In4AlP2Sb3 (space group R3m) by PET-MAD-S 1.6 (machine-learned potential) → bulk modulus 51 GPa
zinc-blende AlP (space group F$\bar{4}$3m, No. 216) by GFN1-xTB (tight binding) → bulk modulus 70 GPa; vs observed: bulk modulus = 95 GPa
CuZn2AlSe4 (space group I-42m) by DFT (LDA) → bulk modulus 74 GPa
HfSi$_2$GeO$_8$ (space group P$\bar{1}$, No. 2) by DFT-PBEsol → bulk modulus 255 GPa
TaHfC$_2$ (space group P4/mmm, No. 123) by DFT-PBEsol → bulk modulus 301 GPa
Al$_2$GaBN$_4$ (space group P3m1, No. 156) by PET-OMAD-S (machine-learned potential) → bulk modulus 213 GPa
NiCo$_2$Ag (space group Pmm2, No. 25) by PET-OMat-S (machine-learned potential) → bulk modulus 150 GPa
ordered Si$_{0.5}$Ge$_{0.5}$ (space group P3m1, No. 156) by DFT (r2SCAN) → bulk modulus 86 GPa
Sc2GaAl2P5 (space group Imm2) by SevenNet-0 (machine-learned potential) → bulk modulus 73 GPa
rock-salt TiN (space group Fm$\bar{3}$m, No. 225) by DFT-PBE → bulk modulus 276 GPa; vs observed: bulk modulus = 318 GPa (rock-salt)
fluorite-type SrBr$_2$ by DFT (r2SCAN) → bulk modulus 32 GPa
ordered Mg$_{0.75}$Zn$_{0.25}$Se (space group P$\bar{6}$m2, No. 187) by MACE-MPA-0 (machine-learned potential) → bulk modulus 48 GPa
Zn$_2$Mg$_2$S$_3$Se (space group P3m1, No. 156) by DFT-PBEsol → bulk modulus 64 GPa
pyrite-type SnO2 (space group Pa-3) by DFT (r2SCAN) → bulk modulus 239 GPa; vs observed: bulk modulus = 246 GPa (powder, multi-anvil X-ray diffraction)
AlInO$_3$ (space group R3c, No. 161) by MACE-MPA-0 (machine-learned potential) → bulk modulus 167 GPa
InAl$_2$AsBi$_2$ (space group Cm, No. 8) by PET-OMAD-S (machine-learned potential) → bulk modulus 45 GPa
Ni$_3$Pd (space group Cmmm, No. 65) by MACE-MPA-0 (machine-learned potential) → bulk modulus 197 GPa
SnAl$_2$BaO$_6$ (space group P4/mmm, No. 123) by MACE-MPA-0 (machine-learned potential) → bulk modulus 164 GPa
ordered In$_{0.75}$Al$_{0.25}$N (space group Pm, No. 6) by DFT (r2SCAN) → bulk modulus 154 GPa
TiZrLaKO$_6$ (space group P2/m, No. 10) by DFT-PBE → bulk modulus 161 GPa
Sn$_8$CuPd (space group C222, No. 21) by PET-MAD-S 1.6 (machine-learned potential) → bulk modulus 54 GPa
AlAu (space group R$\bar{3}$m, No. 166) by DFT (LDA) → bulk modulus 130 GPa
CoPt2NiSi4 (space group Pm) by MACE-MPA-0 (machine-learned potential) → bulk modulus 184 GPa
dhcp Pd by DFT-PBEsol → bulk modulus 204 GPa; vs observed: Pd (fcc, Fm-3m): bulk modulus = 189 GPa